We ran HSE06 hybrid DFT on the (010) surface of Ga2AlNAs2 [Imm2] (3.8 Å film) and found that its ionization potential (IP) is 4.97 eV.
When an atomically thin sheet of gamma-GaSe (4 layers) is calculated with PBE0@PBE (remark: doubtful), the ionization potential (IP) is 5.96 eV. In experiments on GaSe (P-6m2), the ionisation energy is 5.4 eV (ultraviolet photoemission in ultrahigh vacuum).
We ran HSE06@PBE on GaTe2Tl(101) surface [I4/mcm] (10.5 Å film) and found that its ionization potential (IP) is 4.88 eV.
We ran HSE03 on an In-on-Ge substitution (InGe) (site 2 of 2) in a sheet of AsGeSe (1 in 8) and found that its ionization potential (IP) is 6.00 eV.
We ran DFT (PBE) on AlInO3(100) surface [C2/m] (12.6 Å film) and found that its ionization potential (IP) is 6.65 eV.
When ordered Cd0.5Zn0.5Te(11-20) surface [P3m1] (4.4 Å film) is calculated with DFT (PBEsol), the ionization potential (IP) is 5.61 eV.
When a sheet of 3R-WS2 [R3m] (1 layer) is calculated with r2SCAN+D3(BJ), the ionization potential (IP) is 5.93 eV. As measured, WS2 (R3m) has an ionisation energy of 5.74 eV (film, 1 layer).
When ordered AlP0.75As0.25(010) surface [Cm] (3.9 Å film) is calculated with PBE+D3(BJ), the ionization potential (IP) is 5.92 eV.
When a Si-on-B substitution (SiB) in a sheet of AsB (1 in 16) is calculated with DFT (PBEsol), the ionization potential (IP) is 4.89 eV.
When an atomically thin sheet of Janus SSeSn (1 layer) is calculated with HSE06@PBE (remark: doubtful), the ionization potential (IP) is 6.77 eV.
When InTe(010) surface [C2/m] (4.5 Å film) is calculated with DFT (PBEsol), the ionization potential (IP) is 5.13 eV.
We ran PBE0@PBE on Pb4SSe2Te(100) surface [C2/m] (14.2 Å film) and found that its ionization potential (IP) is 5.91 eV.
When an atomically thin sheet of Bi2PbSe4 [R-3m] (2 layers) is calculated with HSE06 hybrid DFT, the ionization potential (IP) is 5.93 eV.
When a sheet of α-GeSe [Pnma] (3 layers) is calculated with DFT-LDA, the ionization potential (IP) is 4.74 eV. Experimentally, GeSe (orthorhombic (GeS-type, Pnma)) has an ionisation energy of 5.47 eV (photoemission).
We ran DFT (PBEsol) on the (001) surface of wolframite-type ScTaO4 [P2/c] (10.1 Å film) and found that its ionization potential (IP) is 6.54 eV.
When beta-Ga2O3(100) surface (11.9 Å film) is calculated with HSE06@PBE, the ionization potential (IP) is 8.39 eV.
When the (10-10) surface of wurtzite AlP [P63mc] (6.7 Å film) is calculated with DFT (PBEsol), the ionization potential (IP) is 5.78 eV.
We ran vdW-DF on the (010) surface of CdAl2SnSb4 [Cm] (11.2 Å film) and found that its ionization potential (IP) is 4.63 eV.
When CuInS2(11-20) surface [P3m1] (7.9 Å film) is calculated with PBE+D3(BJ), the ionization potential (IP) is 4.91 eV. As measured, CuInS2 (I-42d) has an ionisation energy of 5.05 eV.
We ran DFT (PBE) on BiNaS2(010) surface [Fdd2] (8.7 Å film) and found that its ionization potential (IP) is 4.74 eV.
When ordered Mg0.5Zn0.5F2(100) surface [Cmmm] (6.5 Å film) is calculated with optB88-vdW, the ionization potential (IP) is 9.65 eV.
When cubic NSc(001) surface (4.5 Å film) is calculated with r2SCAN+D3(BJ), the ionization potential (IP) is 3.44 eV.
When B4 MgO(11-20) surface (9.9 Å film) is calculated with HSE06 hybrid DFT, the ionization potential (IP) is 6.73 eV. In experiments on MgO (Fm-3m), the ionisation energy is 6.7 eV (MIES).
When an atomically thin sheet of beta-OPb (2 layers) is calculated with PBE+D3(BJ), the ionization potential (IP) is 4.73 eV.